Simulation summary

At the DFT (PBEsol) level, WC-type MoP ((0001) plane strained biaxially by +2.4%) (remark: without LO-TO splitting) shows a highest zone-center phonon frequency of 399 cm-1. When unstrained MoP (P-6m2) is measured, the highest zone-centre phonon is 409 cm⁻¹ (single crystal, Raman at room temperature).

According to DFT (PBEsol), TiNbMoN3 in #156 has a formation energy of -1.2 eV/atom.

According to DFT-LDA, Al2ScInN4 in P2/m has a volume of 10 Å³/atom.

According to r2SCAN meta-GGA, ZrTiO4 in Pmmm (+2% uniaxial strain along [001], other dimensions held) (remark: doubtful) has a mean electron effective mass of 1.17 m_e.

At the DFT (PBE) level, ordered AlP0.25As0.75 in #156 (remark: without LO-TO splitting) shows a highest zone-center phonon frequency of 421 cm-1.

According to DFT (PBE), Ta2NbAsO10 in #6 (under an applied pressure of 20 GPa) has a lattice constant a of 3.783 Å, a lattice constant b of 3.667 Å, a lattice constant c of 12.49 Å, a density of 6.612 g/cm³, a mean distance to the nearest neighbour of 1.825 Å and a shortest distance from Nb to its first shell of neighbours of 1.806 Å.

At the DFT (PBE) level, Ga3As2Sb in #44 shows a volume of 26 Å³/atom.

According to HSE06@PBE, sinoite (Si2N2O) (-1% strain applied along the [100] axis) has a computed smallest direct gap of 6.474 eV.

At the MACE-MPA-0 (machine-learned potential) level, InGa2AlSb4 in #160 shows a bulk modulus of 47 GPa.

According to DFT (PBEsol), ordered Ge0.375Si0.625 in #25 ((001) plane strained biaxially by +1.5%) has a volume of 21 Å³/atom.

According to PBEsol+SOC, Na2MgSn in #194 ((0001) plane strained biaxially by -3%) has a computed band gap of 0.0 eV.

According to DFT-LDA, LiCaGa in #187 ((0001) plane strained biaxially by -1.6%) (remark: doubtful) has a density of states within about 0.2 eV of the Fermi level of 0.894 states/eV per atom.

At the DFT (PBEsol) level, MgCd2Se3 in #44 shows a mean electron effective mass of 0.11 m_e.

According to HSE06@PBE, Pb3Cd2Se5 in #12 has a computed smallest direct gap of 1.583 eV.

According to AM05, MgTe in Fm-3m (started as rocksalt) has an energy relative to the zinc blende structure of 20.78 meV/atom.

At the PBE+U level, Rb2Mn3Ge5O14 in #1 shows a formation energy of -2.1 eV/atom.